Task: estimate the DFT (LDA) result for KAgSnCl6 [P312].
Answer: elastic constant C33 17.88 GPa, elastic constant C44 8.70 GPa, Poisson's ratio (Voigt–Reuss–Hill average) 0.390, isotropic aggregate VP 2.892 km s⁻¹, S-wave velocity of the polycrystalline material 1.230 km s⁻¹ and Debye temperature derived from elastic moduli 138.0 K

Q: What does DFT (LDA) give for TiZrMoIr [F-43m]?
A: The mean atomic volume is 16 A^3/atom.

Q: What does r2SCAN+rVV10 give for ordered W0.5Mo0.5Te2 [P-6m2]?
A: The highest Γ-point phonon frequency of the simulation cell is 292.6 cm-1.

Q: What does DFT-HSE06 give for LiTaRuPb [F-43m]?
A: The theoretical band-gap energy is 1.4 eV.

Task: estimate the DFT-PBEsol result for Fr2NaGaCl6 [Fm-3m].
Answer: ε(0) 8

As measured, unstrained TeO2 (P41212) has a refractive index of 2.26 (at 633 nm). As measured, unstrained TeO2 (alpha, tetragonal paratellurite, P41212) has an electronic permittivity of 5.38 (single crystal, along c, 300 K, FT-IR reflectance).
Task: estimate the DFT-PBEsol result for paratellurite (TeO2) (uniaxial strain ε = -1.2% along [100]).
Answer: lowest ω_opt(Γ) (< 0 if imaginary) 62.53 cm-1, mean high-frequency relative permittivity 6.036 and directionally averaged long-wavelength refractive index 2.457

Q: What does RPA@r2SCAN give for Al2BNP2 [Cm]?
A: The formation energy is -0.7 eV/atom.

In experiments on SeO2 (P42/mbc), the formation enthalpy is -230 kJ/mol (298 K).
Q: What does SCAN+rVV10 give for SeO2 [Aea2]?
A: The formation energy is -0.7 eV/atom.

Task: estimate the DFT-PBEsol result for Cu3AlS4 [I-42m] (remark: without LO-TO splitting).
Answer: highest Γ-point phonon frequency 424 cm-1

Task: estimate the DFT (LDA) result for HgZn3STe3 [R3m].
Answer: mean atomic volume 27 A^3/atom

Q: What does MACE-MPA-0 (machine-learned potential) give for CoPtNi2N [P4/mmm] (remark: not the ground state)?
A: The shear modulus (VRH average) is 80.08 GPa, the Young's modulus (Voigt–Reuss–Hill average) is 213.7 GPa, the elastic constant C11 is 317.6 GPa, the elastic constant C12 is 156.9 GPa, the elastic constant C13 is 167.2 GPa and the elastic constant C33 is 315.6 GPa.

Task: estimate the DFT-HSE06 result for KY2NbO6 [C2/m] (remark: without LO-TO splitting).
Answer: highest Γ-point phonon frequency 817 cm-1

Q: What does WC give for Ca4ZnAl [P4/mmm]?
A: The electronic density of states near the Fermi level (within about 0.2 eV) is 0.798 states/eV per atom.

In the lab, unstrained GeI2 (P-3m1) shows a band gap of 2.59 eV (optical measurement).
Task: estimate the HISS result for 1T-GeI2 (+0.75% equibiaxial strain in (0001)).
Answer: theoretical band-gap energy 2.8 eV

Q: What does DFT-PBEsol give for NaAsS2 [C2/c] (remark: without LO-TO splitting)?
A: The highest Γ-point phonon frequency is 352 cm-1.

Task: estimate the DFT-PBEsol result for Zn2ScSn [P4/mmm].
Answer: mean atomic volume 18 A^3/atom

Q: What does DFT-HSE06 give for BaNi [P6_3/mmc]?
A: The electronic density of states near the Fermi level (within about 0.2 eV) is 0.318 states/eV per atom, the shear modulus (VRH average) is 13.05 GPa, the Young's modulus (Voigt–Reuss–Hill average) is 34.75 GPa, the elastic constant C11 is 49.11 GPa, the elastic constant C12 is 29.10 GPa and the elastic constant C13 is 21.12 GPa.

Q: What does DFT-PBEsol give for Cu3In [Pm-3m]?
A: The elastic constant C44 is 69.91 GPa, the Poisson's ratio (Voigt–Reuss–Hill average) is 0.355, the isotropic aggregate VP is 4.497 km s⁻¹, the S-wave velocity of the polycrystalline material is 2.130 km s⁻¹ and the Debye temperature derived from elastic moduli is 298.6 K.

Task: estimate the DFT-r2SCAN result for LiAlTe2O8 [C2/m].
Answer: average of the 4 shortest interatomic distances from the Te site 1.822 angstrom

Q: What does DFT-r2SCAN give for ordered Si0.3Ge0.7 [R3m] (-1% equibiaxial strain in (0001))?
A: The out-of-plane strain normal to (0001) is 0.356 %.

Experimentally, BaCO3 (Pnma) has a volume of 15.19 Å³/atom (diffraction).
Q: What does DFT-r2SCAN give for BaCO3 [Imm2]?
A: The mean atomic volume is 16 A^3/atom.

Q: What does DSH give for Ba2HgO2Cl2 [C2/m] (fixed Sr2HgO2Cl2 cell)?
A: The theoretical minimum vertical band gap is 6.959 eV.

Task: estimate the DFT-PBEsol result for LaCr2SiGeC [P4mm].
Answer: electronic density of states near the Fermi level (within about 0.4 eV) 0.728 states/eV per atom, spin polarization P close to the Fermi level 4.56 % and largest single-site spin moment (m_max) 0.288 Bohr magnetons

Task: estimate the DFT-HSE06 result for MgYAl [P6_3/mmc].
Answer: theoretical band-gap energy 0.0 eV

Q: What does DFT-PBEsol give for In2Al5As5Sb2 [R3m]?
A: The S-wave velocity of the polycrystalline material is 2.658 km s⁻¹ and the Debye temperature derived from elastic moduli is 297.4 K.

Q: What does PBEsol on HSE06 bands + SOC give for AlBP2 [P3m1] (uniaxial strain ε = -1% along [11-20]) (remark: doubtful)?
A: The mean transverse electron mobility (⊥ to the loading axis, 300 K) is 880.4 cm2/V·s.

Task: estimate the GW (G₀W₀@r2SCAN) result for CuHg2AlSe4 [I-4].
Answer: theoretical minimum vertical band gap 0.253 eV

Q: What does B3LYP give for α-AuO2F6 (pressure: 3 GPa)?
A: The largest single-site spin moment (m_max) is 0.324 Bohr magnetons.

Q: What does DFT (LDA) give for Ga7P5As2 [R3m]?
A: The me* is 0.18 mₑ.

Task: estimate the PET-OMat-S (machine-learned potential) result for Ti2Al [P6_3/mmc].
Answer: formation energy -0.3 eV/atom

Task: estimate the PET-OMat-S (machine-learned potential) result for Ru2Pt3 [R-3m] (+1.6% equibiaxial strain in (0001)).
Answer: total energy per atom referenced to zero strain 11.36 meV/atom and mean in-plane stress σ∥ (positive = tensile) 7.425 GPa

Task: estimate the DFT-PBEsol result for Ba3SrCd2Sb4 [Cm] (remark: doubtful).
Answer: mean high-frequency relative permittivity 12.43 and directionally averaged long-wavelength refractive index 3.526